Calculated properties

formula & symmetry & case & method & remark & result & measured \\
\hline
orthorhombic NdCrS$_3$ & Pnma, no. 62 & - & DFT (PBE) & - & cell volume per atom 19 Å³/atom & - \\
L10 CoNi & P4/mmm, no. 123 & pressurized to 15 GPa & vdW-DF-cx & - & wavenumber of the lowest-lying optical phonon at the Brillouin zone centre (negative if imaginary) 248.3 1/cm & - \\
KBiTe2 & R-3m & +1.6% biaxial strain in the (0001) plane, other dimensions held & DFT (PBE) & - & electron effective mass m* 0.15 m₀ & - \\
alpha-PbO2-type germanium(IV) oxide & - & - & rigid-ion Morse (force field) & - & Voigt–Reuss–Hill shear modulus 139.8 GPa; Hill-averaged Young's modulus 359.2 GPa; ν$_{VRH}$ 0.284; polycrystalline longitudinal sound velocity 8.656 km s⁻¹; speed of sound (shear waves, polycrystal) 4.750 km s⁻¹; Debye characteristic temperature from elastic data 748.5 K & GeO2 (amorphous): shear modulus = 18.7 GPa (glass, listed for glass transition range), Poisson's ratio = 0.192; GeO2 (amorphous, glass): Young's modulus = 43.3 GPa; GeO2 (rutile, P42/mnm): longitudinal speed of sound = 8.56 km/s (298 K), transverse speed of sound = 4.9 km/s (298 K), Debye temperature = 773.3 K (293 K, from elastic constants, Hill average of single-crystal elastic constants, ultrasonic pulse) \\
trigonal AlB$_3$N$_3$As & P3m1, no. 156 & pressurized to 2 GPa & r²SCAN+rVV10 & - & near-Fermi-level density of states (DOS, window half-width ≈ 0.2 eV) 0.198 states/eV per atom & - \\
orthorhombic silicon(IV) oxide & Fddd, no. 70 & +2.4% [001] uniaxial strain & non-SCC DFTB (tight binding) & - & cell volume per atom 13 Å³/atom & unstrained SiO2 (P3221): volume = 12.58 Å³/atom (298 K, diffraction) \\
hexagonal BaAgBi & P6$_3$/mmc, no. 194 & pressurized to 0.5 GPa & hybrid DFT (HSE06) & - & calculated band gap 0.0 eV & - \\
tetragonal Cs$_2$PbCdCl$_6$ & P4/mmm, no. 123 & - & SevenNet-l3i5 (machine-learned potential) & - & cell volume per atom 34 Å³/atom & - \\
ReMo$_3$S$_5$Se$_3$ & P3m1 & +1.6% biaxial strain in (0001), no Poisson relaxation & DFT (LDA) & - & total magnetic moment per atom 0.0 μB per atom & - \\
orthorhombic Sr$_2$YTaF$_{12}$ & C222, no. 21 & - & DFT (PBEsol) & - & calculated band gap 4.6 eV & - \\
orthorhombic GaInAsSb & Pmm2, no. 25 & - & DFT (PBE) & - & enthalpy of formation -0.2 eV/atom & - \\
2H-LiNbS$_2$ & - & -3.6% [11$\bar{2}$0] uniaxial strain & DFT (PBEsol) & without LO-TO splitting & ω$_{max}$(Γ) 476 1/cm & - \\
orthorhombic Pb$_2$MnNiO$_5$ & Ima2, no. 46 & - & PBE+U & - & enthalpy of formation -1.4 eV/atom & - \\
monoclinic MnFePt$_2$Ni$_4$ & C2/m, no. 12 & +2.25% [001] uniaxial strain & RPBE & - & near-Fermi-level density of states (DOS, window half-width ≈ 0.2 eV) 0.717 states/eV per atom; spin polarization near E$_F$ -44.41 %; max. atomic spin moment m$_s$ 3.493 Bohr magnetons & - \\
monoclinic Li$_2$As$_3$ & C2/m, no. 12 & - & DFT (PBE) & - & cell volume per atom 23 Å³/atom & - \\
WTiMoS6 & - & sheet, -0.5% uniaxial strain in its plane, at right angles to a shortest lattice vector & DFT (PBE) & - & electron affinity 5.8 eV & - \\
tetragonal CsBrF & I4/mmm, no. 139 & ε$_{biax}$ = +1.5% in the (001) plane & rSCAN & - & electron effective mass m* 1.67 m₀ & - \\
tetragonal Ba$_2$GaSbO$_6$ & P4/mmm, no. 123 & - & vdW-DF-cx & doubtful & near-Fermi-level density of states (DOS, window half-width ≈ 0.2 eV) 0.024 states/eV per atom & - \\
orthorhombic LaZrNO$_2$ & Pmma, no. 51 & - & SevenNet-0 (machine-learned potential) & without LO-TO splitting & ω$_{max}$(Γ) 847 1/cm & - \\
B2 MnZn & Pm$\bar{3}$m, no. 221 & ε$_{biax}$ = +0.8% in the (001) plane & DFT (r2SCAN) & - & cell volume per atom 14 Å³/atom & unstrained MnZn (Pm-3m): volume = 14.47 Å³/atom (diffraction) \\
monoclinic La$_2$YLuO$_6$ & P2$_1$/c, no. 14 & ε$_{biax}$ = +2% in the (001) plane & DFT (PBE) & - & longest center-to-vertex distance in the O coordination polyhedron 2.571 angstrom; (001) out-of-plane strain -1.919 % & - \\
SrPbZr2O6 & Pmm2 & - & DFT (PBEsol) & doubtful & electron effective mass m* 1.19 m₀ & - \\
Ge2SiN4 & I-42d & - & PET-OMat-S (machine-learned potential) & - & cell volume per atom 11 Å³/atom & - \\
Bi2Se3 & - & sheet, +3.2% biaxial strain in its plane & DFT (PBEsol) & - & ionisation energy 5.7 eV & - \\